DFT results

Experimentally, undoped Mg2SiO4 (forsterite, olivine, Pnma) has a band gap of 8.8 eV (approximate).
Q: What does hybrid DFT (HSE06) give for Sn substituting for Si in Mg2SiO4 (Cmc21) (1 in 6)?
A: The computed maximum gap around the Fermi energy is 6.013 eV and the computed E_gap (HOMO-LUMO) is 6.013 eV.

Q: What does RS-DDH give for substitutional Sb on the S site (Sb_S) (site 2 of 2) in Cs1 S2 Sc1 (R3m) (site fraction 1/14)?
A: The computed maximum gap around the Fermi energy is 1.353 eV, the computed E_gap (HOMO-LUMO) is 0.000 eV, the net spin magnetic moment per cell is 1 μ_B and the maximum local spin moment is 0.429 μ_B.

Task: estimate the HSE06+D3 result for substitutional Te on the I site (Te_I) in tetragonal H4NI (site fraction 1/8).
Answer: computed maximum gap around the Fermi energy 2.410 eV, computed E_gap (HOMO-LUMO) 1.262 eV, net spin magnetic moment per cell 1 μ_B and maximum local spin moment 0.567 μ_B

Task: estimate the hybrid DFT (HSE06) result for a neutral As vacancy (V_As) (site 7 of 8) in Al4 As8 Ga3 In1 (Pm) (supercell of 64 atoms).
Answer: computed maximum gap around the Fermi energy 0.651 eV, computed E_gap (HOMO-LUMO) 0.000 eV, net spin magnetic moment per cell 1 μ_B and maximum local spin moment 0.097 μ_B

Q: What does TASK give for a neutral native Be interstitial (Be_i) in As3 Be4 Rb1 (P4/mmm) (supercell of 64 atoms)?
A: The computed maximum gap around the Fermi energy is 1.370 eV and the computed E_gap (HOMO-LUMO) is 0.000 eV.

Experiment gives undoped CdP2 (P43212) a band gap of 2.02 eV (single crystal, 293 K).
Q: What does DFT (r2SCAN) give for substitutional Fe on the Cd site (Fe_Cd) in CdP2 (cadmium diphosphide) (Pna2_1) (site fraction 1/8)?
A: The computed maximum gap around the Fermi energy is 0.700 eV and the computed E_gap (HOMO-LUMO) is 0.700 eV.

Task: estimate the hybrid DFT (HSE06) result for substitutional W on the Sc site (W_Sc) in C3 Sc4 (I-43d) (site fraction 1/16).
Answer: computed maximum gap around the Fermi energy 0.428 eV and computed E_gap (HOMO-LUMO) 0.000 eV

Experimentally, Ga2Te5 (I4/m) has a smallest direct gap of 1.36 eV (film, optical absorption corrected for scattering).
Task: estimate the DD-PBE0 result for W substituting for Te (4-fold site) in Ga2Te5 (I4/m) (1 in 20).
Answer: computed maximum gap around the Fermi energy 0.949 eV, computed E_gap (HOMO-LUMO) 0.949 eV, net spin magnetic moment per cell 4 μ_B and maximum local spin moment 2.860 μ_B

Task: estimate the DFT (r2SCAN) result for a neutral Cs vacancy (V_Cs) in Cs1 K1 Na2 Te2 (P4mm) (supercell of 24 atoms).
Answer: computed maximum gap around the Fermi energy 2.571 eV and computed E_gap (HOMO-LUMO) 0.000 eV

Task: estimate the HSE12s result for substitutional Mn on the Al site (Mn_Al) in monoclinic aluminium niobate (C2/m) (site fraction 1/6).
Answer: computed maximum gap around the Fermi energy 4.143 eV, computed E_gap (HOMO-LUMO) 4.143 eV, net spin magnetic moment per cell 4 μ_B and maximum local spin moment 3.514 μ_B

Task: estimate the DD-RSH-CAM result for CaMnF6 (Fm-3m).
Answer: computed maximum gap around the Fermi energy 9.415 eV, computed E_gap (HOMO-LUMO) 9.415 eV and maximum local spin moment 3.084 μ_B

Q: What does hybrid DFT (HSE06) give for Bi substituting for S (site 3 of 3) in Cu2ZnSnS4 (Pmn21) (1 in 16)?
A: The computed maximum gap around the Fermi energy is 0.773 eV, the computed E_gap (HOMO-LUMO) is 0.773 eV, the net spin magnetic moment per cell is 1 μ_B and the maximum local spin moment is 0.237 μ_B.

Task: estimate the evGW0@r²SCAN result for substitutional Sn on the Ge site (Sn_Ge) in LiNbO3-type zinc metagermanate (R3c) (site fraction 1/8).
Answer: computed maximum gap around the Fermi energy 3.975 eV and computed E_gap (HOMO-LUMO) 3.975 eV

Task: estimate the r²SCAN+rVV10 result for Pb substituting for Tl in Tl2AlF5 (Cmcm) (1 in 8).
Answer: computed maximum gap around the Fermi energy 2.907 eV and computed E_gap (HOMO-LUMO) 0.890 eV

Experimentally, Sr2Ta2O7 (Cmcm) has a band gap of 4.5 eV.
Q: What does MS2 give for Sr2Ta2O7 (Cmcm)?
A: The computed maximum gap around the Fermi energy is 3.180 eV and the computed E_gap (HOMO-LUMO) is 3.180 eV.

Q: What does hybrid DFT (HSE06) give for Ag substituting for Zn (site 1 of 2) in BeZn3O4 (Pmn21) (1 in 12)?
A: The computed maximum gap around the Fermi energy is 1.818 eV, the computed E_gap (HOMO-LUMO) is 1.078 eV, the net spin magnetic moment per cell is 1 μ_B and the maximum local spin moment is 0.386 μ_B.

Q: What does hybrid DFT (HSE06) give for a neutral native Te interstitial (Te_i) in Sr4 Te3 (R-3m) (supercell of 28 atoms)?
A: The computed maximum gap around the Fermi energy is 1.026 eV, the computed E_gap (HOMO-LUMO) is 0.202 eV, the net spin magnetic moment per cell is 0.000 μ_B and the maximum local spin moment is 0.001 μ_B.

Q: What does DD-RSH-CAM give for C substituting for As (site 2 of 3) in InAl5As6 (P-4m2) (1 in 12) (remark: doubtful: the k-points may have missed a band edge, or a crossing of bands)?
A: The computed maximum gap around the Fermi energy is 1.248 eV.

Task: estimate the HSEsol result for Cl4 Hg1 Ti2 (C2/m).
Answer: computed maximum gap around the Fermi energy 0.676 eV and computed E_gap (HOMO-LUMO) 0.676 eV

When undoped Zn3V2O8 (Cmce) is measured, the band gap is 2.96 eV (powder, UV-vis absorption edge with integrating sphere).
Q: What does r²SCAN+rVV10 give for substitutional Fe on the vanadium site (Fe_V) in Zn3V2O8 (zinc orthovanadate) (Cmce) (site fraction 1/4) (remark: doubtful: the cell isn't fully relaxed)?
A: The computed maximum gap around the Fermi energy is 0.630 eV and the computed E_gap (HOMO-LUMO) is 0.630 eV.

In experiments on undoped CuAlSe2 (I-42d), the band gap is 2.72 eV (298 K, direct).
Task: estimate the mBJ result for substitutional Ni on the Cu site (Ni_Cu) in chalcopyrite copper aluminium diselenide (Ni doping level: 25%).
Answer: computed maximum gap around the Fermi energy 1.240 eV and computed E_gap (HOMO-LUMO) 1.240 eV

Task: estimate the hybrid DFT (HSE06) result for a neutral Se vacancy (V_Se) (site 3 of 4) in ordered Sn0.5Ge0.5Se2 (Pc) (supercell of 36 atoms).
Answer: computed maximum gap around the Fermi energy 2.112 eV and computed E_gap (HOMO-LUMO) 2.112 eV

Q: What does DFT (LDA) give for Te substituting for B in In2Ga2BAs5 (I-4m2) (1 in 5)?
A: The computed maximum gap around the Fermi energy is 0.440 eV and the computed E_gap (HOMO-LUMO) is 0.000 eV.

In experiments on undoped HgSe (F-43m), the band gap is 0.0 eV (zero-gap material).
Task: estimate the hybrid DFT (HSE06) result for substitutional Si on the Hg site (Si_Hg) in cinnabar-type mercuric selenide (site fraction 1/12).
Answer: computed maximum gap around the Fermi energy 0.462 eV and computed E_gap (HOMO-LUMO) 0.462 eV